Calculated properties

Formula, Symmetry, System, Method, Remark, V/N [Å3/atom], measured
InCuO2, P4mm, -, GGA-PBE, -, 13.4, InCuO2 (R-3m): volume = 13.60 Å³/atom (diffraction)
Ni15Fe8C6, Fm-3m, -, GGA-PBE, -, 9.6, -
cubic perovskite SrNbO3, Pm-3m, -1.2% biaxial strain in the (001) plane, PET-OMat-S (machine-learned potential), -, 13.4, unstrained SrNbO3 (Pnma): volume = 13.07 Å³/atom (diffraction)
SiC, I212121, -, PET-OMat-S (machine-learned potential), -, 11.2, SiC (R3m): volume = 10.33 Å³/atom (diffraction)
MnFe3, Pm-3m, +0.5% biaxial strain in the (001) plane, MEAM (force field), -, 11.9, -
MnGa4, Im-3m, -, MS2, -, 17.0, -
Hf2VPtSi4, Pm, -, GGA-PBEsol, -, 15.7, -
TaTlLiP3, Ama2, -, GGA-PBEsol, -, 19.0, -
HgCdSe2, P-4m2, -1% biaxial strain parallel to (001), r²SCAN, -, 29.2, -
WGe, P-6m2, -, rSCAN, -, 15.9, -
Ti2O3, R-3m, pressure: 6 GPa, GGA-PBE, -, 17.2, Ti2O3 (R-3c) at ambient pressure: volume = 10.53 Å³/atom (diffraction)
Mn2SSe, R-3m, +3.6% biaxial strain parallel to (11-20), GGA-PBEsol, not the ground state, 17.1, -
Bi2NiRb2, Cmcm, -, GGA-PBE, -, 37.2, -
AlGa3As4, P-4m2, -1% biaxial strain parallel to (001), PET-OMat-S (machine-learned potential), -, 23.5, -
Te2P2O9, Cc, uniaxial strain ε = +1% along [100], GGA-PBEsol, -, 13.3, "unstrained Te2P2O9 (Cc): volume = 13.21 Å³/atom (298 K, diffraction)"
TiCo2RuSi4, R-3m, -, GGA-PBE, -, 12.7, -
SnLa2, P63/mmc, -, r²SCAN, -, 32.2, -
SnGeSe2, R-3m, -, GGA-PBE, -, 25.1, -
Sn2TiZrS4Se4, P3m1, -, rev-vdW-DF2, -, 23.7, -
Zn2CdMgO4, Pm, -, optB88-vdW, -, 13.2, -
AlYSc2O6, P-6m2, -, SevenNet-l3i5 (machine-learned potential), -, 12.6, -
SnVSe4, P-3m1, uniaxial strain ε = -2% along [11-20], PBE+D3(BJ), -, 22.2, -
MgZn4S3Se2, R3m, -, PET-MAD-S 1.6+D3(BJ) (machine-learned potential), -, 21.1, -
AgInOSe, I212121, -, GGA-PBE, -, 21.7, -